According to PET-MAD-S 1.6 (machine-learned potential), V<sub>2</sub>Al<sub>5</sub> (space group #127) (+0.5% (001) biaxial strain) has an atomic volume of 15 Å³/atom.
At the DFT (LDA) level, FeCoB<sub>2</sub> (space group #26) shows a density of electronic states g(E) within roughly 0.2 eV on either side of the Fermi level of 0.675 states/eV per atom, a spin polarization around the Fermi energy of -55.88 % and a maximum local spin moment of 0.833 μ_B.
At the DFT (LDA) level, Zr<sub>5</sub>CuSn<sub>3</sub> (space group #193) (+3% [0001] uniaxial strain) shows a density of electronic states g(E) within roughly 0.4 eV on either side of the Fermi level of 0.839 states/eV per atom.
According to HSE06@PBE, NaAgSe (space group #139) has a computed min. direct gap of 2.930 eV.
According to DFT (LDA), a nanosheet of ordered Hf<sub>0.5</sub>Zr<sub>0.5</sub>S<sub>2</sub> has a computed VBM–CBM gap of 1.1 eV.
According to DFT (PBE), ordered Ta<sub>0.5</sub>Nb<sub>0.5</sub>Ru (space group #123) has a density of electronic states g(E) within roughly 0.2 eV on either side of the Fermi level of 0.866 states/eV per atom.
According to DFT (PBE), a sheet of Hf2TiS5Se (on the lattice of Hf2ZrS5Se) has a mean distance to the closest neighbouring atom of 2.516 Å, a thickness between the outermost atoms of 2.995 Å and an average distance from the Ti site to its 6 nearest neighbors of 2.502 Å.
At the DFT (PBE) level, ordered Ge<sub>0.9</sub>Si<sub>0.1</sub> (space group #119) (under +2.25% shear between [100] and [001]) shows a strain-induced change in total energy of 2.038 meV per atom and a shearing stress (τ) of 1.214 GPa.
At the DFT (PBEsol) level, cubic perovskite PbSnO<sub>3</sub> (remark: doubtful) shows a computed VBM–CBM gap of 1.5 eV. Measurements on PbSnO3 (Fd-3m) find a band gap of 2.8 eV (powder, UV-vis diffuse reflectance).
According to MACE-MPA-0 (machine-learned potential), IrPt<sub>3</sub>Si<sub>4</sub> (space group #6) (-1.5% (001) biaxial strain) has an atomic volume of 15 Å³/atom.
According to PBE+D3(BJ), ordered GaTe<sub>0.5</sub>Se<sub>0.5</sub> (space group #156) (+2.4% (0001) biaxial strain, out-of-plane dimension fixed) has a strain-induced change in total energy of 8.545 meV per atom and an average in-plane stress (σ<sub>xx</sub> + σ<sub>yy</sub>)/2 (tensile > 0) of 2.142 GPa.
At the AM05 level, Hf<sub>6</sub>AlSiC<sub>4</sub> (space group #187) (remark: doubtful: it includes the strain energy of another functional's geometry) shows a ΔH<sub>f</sub> of -0.9 eV/atom.
At the DFT (PBEsol) level, Cu2SSe (space group P3m1) shows a computed VBM–CBM gap of 0.0 eV.
According to SevenNet-0 (machine-learned potential), CaCdCo4O8 (space group F-43m) (-2% biaxial strain in the (001) plane) has a strain-induced change in total energy of 1.143 meV per atom and an average in-plane stress (σ<sub>xx</sub> + σ<sub>yy</sub>)/2 (tensile > 0) of -0.900 GPa.
At the MACE-MPA-0 (machine-learned potential) level, ZrTi3O8 (space group P2) (at 15 GPa) shows an atomic volume of 10 Å³/atom.
According to rSCAN, Pd (space group #225) has an atomic volume of 15 Å³/atom. In experiments on it, the volume is 14.75 Å³/atom (diffraction).
According to DFT (PBEsol), Y<sub>3</sub>CdAlS<sub>7</sub> (space group #173) has a computed min. direct gap of 2.139 eV.
At the DFT (PBEsol) level, ordered In<sub>0.5</sub>Al<sub>0.5</sub>P<sub>0.5</sub>As<sub>0.5</sub> (space group #156) (+1% (0001) biaxial strain) shows an atomic volume of 24 Å³/atom.
At the SCAN level, BaAlSiH (space group #156) shows a computed min. direct gap of 1.407 eV.
At the DFT (LDA) level, ordered PtPdGe<sub>0.5</sub>Si<sub>1.5</sub> (space group #6) shows a density of electronic states g(E) within roughly 0.2 eV on either side of the Fermi level of 0.269 states/eV per atom.
According to DFT (PBE), rock-salt ZrAs (+0.5% (001) biaxial strain) has a density ρ of 6.715 g cm⁻³, a mean distance to the closest neighbouring atom of 2.727 Å, a shortest Zr–neighbor distance in the first coordination shell of 2.727 Å, a longest center-to-vertex distance in the Zr coordination polyhedron of 2.745 Å and an ε<sub>zz</sub> (z normal to the (001) plane) of -0.146 %.
According to r2SCAN+rVV10, TaVMoO<sub>8</sub> (space group #8) (-1% [001] uniaxial strain) has a reciprocal of the direction-averaged inverse hole effective mass of 2.248 m0.
At the rev-vdW-DF2 level, WS<sub>2</sub> (space group #160) (3 GPa) shows a length of lattice vector a of 3.151 Å, a unit-cell edge length c of 17.82 Å, a density ρ of 8.063 g cm⁻³, a mean distance to the closest neighbouring atom of 2.407 Å and a shortest distance between tungsten and a neighbouring atom of 2.407 Å. Experiment gives WS2 (3R, R3m) at ambient pressure a = 3.16, c = 18.45 Å and a density of 7.73 g/cm³.
At the SevenNet-l3i5 (machine-learned potential) level, Ta<sub>2</sub>TiCN<sub>2</sub> (space group #8) shows a lowest optical phonon frequency at Γ (imaginary shown as negative) of 93.39 cm^-1.
At the RPBE level, FeCoNi<sub>2</sub>B<sub>2</sub> (space group #42) (-1.2% [010] uniaxial strain) shows a density of electronic states g(E) within roughly 0.2 eV on either side of the Fermi level of 0.893 states/eV per atom, a spin polarization around the Fermi energy of -38.26 % and a maximum local spin moment of 1.919 μ_B.
According to DFT (PBEsol), HfNbO₄ (space group P4̄m2) (remark: doubtful: it includes the strain energy of another functional's geometry) has a ΔH<sub>f</sub> of -3.2 eV/atom.
At the rSCAN level, KTiSe<sub>2</sub> (space group #160) shows a density of electronic states g(E) within roughly 0.2 eV on either side of the Fermi level of 0.325 states/eV per atom, a mean magnitude of the group velocity on the Fermi surface of 2.087 10⁵ m/s, a spin polarization around the Fermi energy of 97.93 % and a maximum local spin moment of 0.758 μ_B.
At the PET-MAD-S 1.6 (machine-learned potential) level, ordered In<sub>0.5</sub>Ga<sub>0.5</sub>P<sub>0.5</sub>As<sub>0.5</sub> (space group #156) (-3% [0001] uniaxial strain) shows an atomic volume of 24 Å³/atom.
According to DFT (PBEsol), cubic LuH<sub>2</sub> has a density of electronic states g(E) within roughly 0.2 eV on either side of the Fermi level of 0.192 states/eV per atom and a mean magnitude of the group velocity on the Fermi surface of 7.191 10⁵ m/s.
According to DFT (LDA), ZnTe (space group #186) has a computed VBM–CBM gap of 0.9 eV. Experiment gives ZnTe (cubic, F-43m) a band gap of 2.25 eV (300 K).
According to MS2, a nanosheet of ordered In<sub>0.5</sub>Ga<sub>0.5</sub>S (uniaxial strain ε<sub>yy</sub> = +3%, y in-plane and ⊥ shortest lattice vector) (remark: doubtful) has a conduction band minimum below the vacuum level of 4.2 eV.
According to PET-OMat-S (machine-learned potential), In6Se7 (space group P21/m) has a ΔH<sub>f</sub> of -0.5 eV/atom.